First-principles data

| Formula | Symmetry | System | Theory | Remark | Result | observed |
|---|---|---|---|---|---|---|
| MnMo2Al3 | No. 65 | - | HSE06 | not the ground state | volume per atom 15 Å3/atom | - |
| La4C4S3O | Cm | - | r²SCAN+D3(BJ) | - | conduction-band effective mass 2.31 m_0 | - |
| In4Al2AsSb5 | No. 156 | (0001) plane strained biaxially by -2% | r2SCAN | - | min. optical phonon freq. at Γ (imag. as negative) 25.07 cm^-1 | - |
| NiAl2 | Cmmm | - | optB86b-vdW | doubtful: it includes the strain energy of another functional's geometry | formation energy -0.3 eV atom⁻¹ | - |
| InGaSe2 | C2/c | - | rev-vdW-DF2 | - | formation energy -0.5 eV atom⁻¹ | - |
| alpha-AgGaO2 | R-3m | -2% uniaxial strain along [0001] | PET-MAD-S 1.6 (machine-learned potential) | - | volume per atom 12 Å3/atom | unstrained AgGaO2 (Pna21): volume 13.59 Å³/atom (293 K, diffraction) |
| RbLi2Sb | No. 166 | - | RPA@r²SCAN | doubtful: it includes the strain energy of another functional's geometry | formation energy -0.7 eV atom⁻¹ | - |
| Cu2InAuSn2 | No. 115 | - | PBEsol | - | volume per atom 20 Å3/atom | - |
| Cr2MoRh9 | No. 164 | - | PBEsol+SOC | - | mean density of states in a window of roughly ±0.4 eV centred on EF 0.976 states/eV per atom; largest atomic spin magnetic moment 2.084 Bohr magnetons; highest atom-resolved orbital moment mL in absolute value 0.018 Bohr magnetons | - |
| Mg2NiO3 | No. 71 | uniaxially strained by -1% along [100] | r2SCAN | - | volume per atom 9 Å3/atom | - |
| GaAlPN | Pmm2 | - | LDA | - | formation energy -0.6 eV atom⁻¹ | - |
| Cu3VSe3Te | No. 160 | - | PBEsol | without LO-TO splitting | maximum zone-center phonon frequency (no LO-TO splitting) 342 cm^-1 | - |